{"formula": "Ti3Sn", "sg": "Cmcm", "case": "(001) surface, 4.7 Å film", "xc": "GGA-PBEsol", "electron work function [eV]": 4.3}
{"formula": "SnGeSi₄", "sg": "No. 44", "case": "neutral vacancy on the silicon sublattice (next to 2 Si and 2 Sn), 30-atom simulation cell, with respect to the elemental phases", "xc": "SevenNet-l3i5 (machine-learned potential)", "formation enthalpy [eV]": 1.0}
{"formula": "stishovite (SiO₂)", "xc": "PET-MAD-S 1.6 (machine-learned potential)", "cell volume per atom [A^3/atom]": 8, "experiment": "volume 7.76 Å³/atom (diffraction)"}
{"formula": "ZnO", "sg": "F-43m", "case": "(110) surface, 4.8 Å film", "xc": "MACE-MPA-0 (machine-learned potential)", "surface energy γ [J/m²]": 1.0}
{"formula": "ordered ThSi₀.₅Ge₀.₅", "sg": "No. 26", "case": "neutral vacancy on the thorium sublattice (next to 4 Ge and 3 Si), 32-atom simulation cell", "xc": "r2SCAN meta-GGA", "DOS within ~0.4 eV of EF [states/eV per atom]": 0.625}
{"formula": "TaP(112̄0) slab", "sg": "No. 187", "case": "slab thickness = 6.6 Å", "xc": "DFT-LDA", "remark": "doubtful", "DOS within ~0.2 eV of EF [states/eV per atom]": 0.318}
{"formula": "2H-AlP(101̄0) slab", "case": "slab thickness = 10.0 Å", "xc": "MS2", "CBM depth below vacuum [eV]": 3.7}
{"formula": "VCl₃", "sg": "No. 148", "case": "sheet, thickness of 2 layers", "xc": "DFT-LDA", "total magnetic moment per atom [μB per atom]": 0.5}
{"formula": "GaVC₂", "sg": "No. 186", "xc": "GGA-PBEsol", "Hill shear modulus [GPa]": 56.69, "VRH Young's modulus [GPa]": 153.2, "elastic constant C11 [GPa]": 291.0, "elastic constant C12 [GPa]": 165.2, "elastic constant C13 [GPa]": 116.3}
{"formula": "B82-Zr₂Al(112̄0) slab", "case": "slab thickness = 9.7 Å", "xc": "GGA-PBEsol", "average nearest-neighbor distance [Å]": 2.836, "vertical distance between the film's topmost and bottommost nuclei [Å]": 7.282, "smallest interatomic separation [Å]": 2.780}
{"formula": "SnSTe", "sg": "No. 156", "xc": "PET-OMat-S (machine-learned potential)", "remark": "doubtful: it includes the strain energy of another functional's geometry", "formation energy from the elements [eV atom⁻¹]": -0.1}
{"formula": "ZnGeN2", "sg": "P3m1", "case": "(11-20) surface, 7.9 Å film", "xc": "GGA-PBEsol", "surface energy γ [J/m²]": 1.2}
{"formula": "InSbSe3", "sg": "R3m", "case": "sheet, 1 layer", "xc": "HSE06 hybrid DFT", "remark": "doubtful", "valence band maximum below the vacuum level [eV]": 5.6}
{"formula": "NiFe(112̄0) slab", "sg": "No. 187", "case": "slab thickness = 6.2 Å", "xc": "GGA-PBE", "remark": "doubtful", "spin polarization P close to the Fermi level [%]": -67.69}
{"formula": "MoCo₂B₄", "sg": "No. 71", "xc": "DFT-LDA", "formation energy from the elements [eV atom⁻¹]": -0.5}
{"formula": "Ru₂Ni₂Cu(001) slab", "sg": "No. 12", "case": "slab thickness = 10.8 Å", "xc": "GGA-PBE", "electron work function [eV]": 5.1}
{"formula": "ordered KTa₀.₅Nb₀.₅O₃", "sg": "No. 107", "xc": "SevenNet-l3i5 (machine-learned potential)", "formation energy from the elements [eV atom⁻¹]": -2.6}
{"formula": "C54 TiSi₂", "case": "hafnium incorporated on the titanium sublattice, 1 of 12 replaced", "xc": "optB88-vdW", "remark": "doubtful: it includes the strain energy of another functional's geometry", "substitution energy [eV]": 0.2}
{"formula": "WP(112̄0) slab", "sg": "No. 187", "case": "slab thickness = 8.0 Å", "xc": "PW91", "remark": "doubtful: it includes the strain energy of another functional's geometry", "surface energy γ [J/m²]": 2.3}
{"formula": "SrCl₂(010) slab", "sg": "No. 58", "case": "slab thickness = 6.6 Å", "xc": "GGA-PBEsol", "valence band maximum below the vacuum level [eV]": 7.5}
{"formula": "Ti3Nb3Al2C4", "sg": "P-3m1", "xc": "GGA-PBE", "DOS within ~0.4 eV of EF [states/eV per atom]": 0.323}
{"formula": "TiSi(100) slab", "sg": "No. 65", "case": "slab thickness = 5.4 Å", "xc": "r2SCAN meta-GGA", "electron work function [eV]": 3.9}
{"formula": "rhombohedral Bi", "sg": "R-3m", "case": "(10-11) surface, 14.8 Å film", "xc": "SevenNet-0 (machine-learned potential)", "surface energy γ [J/m²]": 0.2, "experiment": "Bi (phase not stated): mean surface energy 0.55 J/m² (523 K, approximate value)"}
{"formula": "BiSb3Se3Te3", "sg": "Cm", "case": "Zn substituting for Sb (site 1 of 3), 1 in 9", "xc": "PBE+D3(BJ)", "unit-cell parameter a [Å]": 7.158, "lattice constant b [Å]": 4.172, "cell parameter along the c axis [Å]": 19.37, "⟨dNN⟩ (dopant site, 6-fold coordination) [Å]": 2.862, "lattice volume change on a per-atom basis [%]": -1.823}